Simulation summary

Measurements on Cs3Sb2Br9 (P-3m1) find a volume of 37.80 Å³/atom (diffraction). When trigonal caesium antimony bromide (space group P-3m1, #164) is calculated with r2SCAN+rVV10, the volume is 37 Å³/atom.
We ran r2SCAN+rVV10 on trigonal MgAu2O6 (space group P-31m, #162) and found that its volume is 12 Å³/atom.
In the lab, HfF4 (C2/c) shows a volume of 11.89 Å³/atom (diffraction). We ran r2SCAN meta-GGA on HfF4 (space group I4/mmm) and found that its volume is 13 Å³/atom.
When orthorhombic cesium strontium chloride (space group Imma, #74) is calculated with r2SCAN meta-GGA, the volume is 36 Å³/atom.
We ran r2SCAN meta-GGA on tetragonal NbMnH (space group P4/nmm, #129) and found that its volume is 12 Å³/atom.
Experimentally, BaFeO3 (R3m) has a volume of 13.08 Å³/atom (293 K, diffraction). We ran r2SCAN+U+rVV10 on cubic BaFeO3 and found that its volume is 12 Å³/atom.
Experiment gives CsDyCdSe3 (Cmcm) a volume of 31.00 Å³/atom (153 K, diffraction). When orthorhombic CsDyCdSe3 (space group Cmcm, #63) is calculated with r2SCAN meta-GGA, the volume is 32 Å³/atom.
We ran DFT (PBE) on orthorhombic ZnGa2GeN4 (space group Pmn21, #31) and found that its volume is 12 Å³/atom.
As measured, SiC (R3m) has a volume of 10.33 Å³/atom (diffraction). When rhombohedral carborundum (space group R-3m, #166) is calculated with DFT (PBE), the volume is 11 Å³/atom.
When LuCd2NbO6 (space group R3) is calculated with r2SCANh, the volume is 13 Å³/atom.
When monoclinic C6H9PN2 (space group Cm, #8) is calculated with r2SCAN+D4, the volume is 14 Å³/atom.
We ran r2SCAN meta-GGA on trigonal YHfSbO6 (space group P312, #149) and found that its volume is 13 Å³/atom.
We ran r2SCAN+U on Co3Al3Cr2O12 (space group R3) and found that its volume is 9 Å³/atom.
When orthorhombic cesium tetrafluoroaurate(III) (space group Immm, #71) is calculated with r2SCAN+rVV10, the volume is 18 Å³/atom.
When rhombohedral Ba2MnTcO6 (space group R-3m, #166) is calculated with r2SCAN+U, the volume is 13 Å³/atom.
We ran r2SCAN meta-GGA on monoclinic Li2ZnAl2S5 (space group C2, #5) and found that its volume is 20 Å³/atom.
In the lab, W2MnB2 (P4/mbm) shows a volume of 10.58 Å³/atom (diffraction). When tetragonal W2MnB2 (space group P4/mbm, #127) is calculated with DFT (PBEsol), the volume is 10 Å³/atom.
We ran r2SCAN meta-GGA on CuTa3Se6 (space group Cmc21) and found that its volume is 21 Å³/atom.
We ran r2SCAN+rVV10 on tetragonal FrLiCl2 (space group I-4m2, #119) and found that its volume is 28 Å³/atom.
When tetragonal BiCdO2I (space group I4mm, #107) is calculated with r2SCAN+rVV10, the volume is 20 Å³/atom.
We ran r2SCAN meta-GGA on monoclinic InIrS (space group P21/c, #14) and found that its volume is 18 Å³/atom.
When Ta2NiSi2 (space group Immm) is calculated with r2SCAN meta-GGA, the volume is 14 Å³/atom.
We ran r2SCAN meta-GGA on L21 ScCo2Si and found that its volume is 13 Å³/atom.
We ran r2SCAN meta-GGA on Ag2NiCoO4 (space group P2/m) and found that its volume is 11 Å³/atom.